First-principles data

formula, space group, method, remark, result, experiment
NiRuF6, R-3, hybrid DFT (HSE06), -, calculated E_g^dir 2.46 eV, -
CuPt-ordered AlAs2Ga, -, hybrid DFT (HSE06), -, calculated E_g^dir 1.69 eV; calculated band gap in the presence of spin-orbit coupling 1.57 eV; theoretical density 4.46 g/cm³; energy relative to the most stable decomposition products 3 meV atom⁻¹, -
HfO4Sr2, #138, PBE0, -, calculated E_g^dir 6.23 eV; calculated band gap in the presence of spin-orbit coupling 6.16 eV; theoretical density 6.51 g/cm³; energy relative to the most stable decomposition products 8 meV atom⁻¹, -
AgAlBr4, #112, hybrid DFT (HSE06), -, calculated E_g^dir 4.57 eV; theoretical density 3.42 g/cm³; energy relative to the most stable decomposition products -48 meV atom⁻¹, -
BaCuDyTe3, #63, hybrid DFT (HSE06), 4f levels left out, calculated E_g^dir 1.47 eV, -
O3SnTl2, #62, DFT (r2SCAN), -, calculated E_g^dir 1.46 eV, -
P2SrZn2, #164, r2SCAN+rVV10, -, calculated E_g^dir 1.28 eV, "smallest direct gap = 1.89 eV (powder, diffuse reflectance)"
Bi4SSe5, #12, hybrid DFT (HSE06), -, calculated E_g^dir 0.76 eV, -
AgZn2GaS4, I-42m, hybrid DFT (HSE06), -, calculated E_g^dir 2.77 eV, -
Ag2ScAlO4, P-3m1, hybrid DFT (HSE06), -, calculated E_g^dir 3.96 eV; theoretical density 5.87 g/cm³; energy relative to the most stable decomposition products 68 meV atom⁻¹, -
Bi2Ge2S5, #164, hybrid DFT (HSE06), -, calculated E_g^dir 1.03 eV, -
sulvanite-type Cu3NbS4, -, hybrid DFT (HSE06), -, calculated E_g^dir 3.16 eV; calculated band gap in the presence of spin-orbit coupling 2.65 eV; theoretical density 3.97 g/cm³; energy relative to the most stable decomposition products -96 meV atom⁻¹, -
AsCa2I, #166, hybrid DFT (HSE06), -, calculated E_g^dir 2.62 eV, -
AgMg2AlTe4, I-42m, hybrid DFT (HSE06), -, calculated E_g^dir 2.63 eV, -
ZrPtSn, F-43m, hybrid DFT (HSE06), -, calculated E_g^dir 2.15 eV, -
Ga5O12Y3, #230, r2SCANh, -, calculated E_g^dir 5.22 eV; theoretical density 5.83 g/cm³; energy relative to the most stable decomposition products -49 meV atom⁻¹, "optical gap = 5.5 eV (295 K, absorption onset), density = 5.79 g/cm³ (garnet, single crystal, 298 K)"
MgSn2O5, Cmcm, hybrid DFT (HSE06), -, calculated E_g^dir 3.76 eV; calculated band gap in the presence of spin-orbit coupling 3.60 eV, -
OsSbTe, #14, hybrid DFT (HSE06), -, calculated E_g^dir 1.79 eV, -
Br4Cl3Nb3S, #156, hybrid DFT (HSE06), -, calculated E_g^dir 1.71 eV, -
N3Na3W, #9, HSE06+D3, -, calculated E_g^dir 3.00 eV; theoretical density 4.85 g/cm³; energy relative to the most stable decomposition products -63 meV atom⁻¹, -
Ti2ON2, P1, r2SCAN+rVV10, -, calculated E_g^dir 1.32 eV, -
O12Sc4Zr3, #2, hybrid DFT (HSE06), -, calculated E_g^dir 5.87 eV, -
CuFeO6Pr2, #14, r2SCAN+U, 4f levels left out, calculated E_g^dir 1.03 eV; calculated band gap in the presence of spin-orbit coupling 0.71 eV, -
AgCsS3Th, #63, hybrid DFT (HSE06), -, calculated E_g^dir 3.35 eV, -
AlB6O18ScSr6, #148, hybrid DFT (HSE06), -, calculated E_g^dir 6.93 eV; theoretical density 4.17 g/cm³; energy relative to the most stable decomposition products -5 meV atom⁻¹, -
BiLi3S3, #148, hybrid DFT (HSE06), -, calculated E_g^dir 3.18 eV, -
Gd2I2Si, #164, hybrid DFT (HSE06), -, calculated E_g^dir 0.49 eV, -
NaNd5Se8, #82, hybrid DFT (HSE06), 4f levels left out, calculated E_g^dir 2.33 eV; calculated band gap in the presence of spin-orbit coupling 2.16 eV, -
LaS2Tl, #166, hybrid DFT (HSE06), -, calculated E_g^dir 3.23 eV, -
Bi2MgO6Sn, #146, hybrid DFT (HSE06), -, calculated E_g^dir 4.48 eV; calculated band gap in the presence of spin-orbit coupling 3.80 eV, -
B4Ba2O11Sc2, #15, hybrid DFT (HSE06), -, calculated E_g^dir 5.32 eV, -
K2MnSe2, #72, hybrid DFT (HSE06), -, calculated E_g^dir 3.33 eV; calculated band gap in the presence of spin-orbit coupling 3.17 eV, -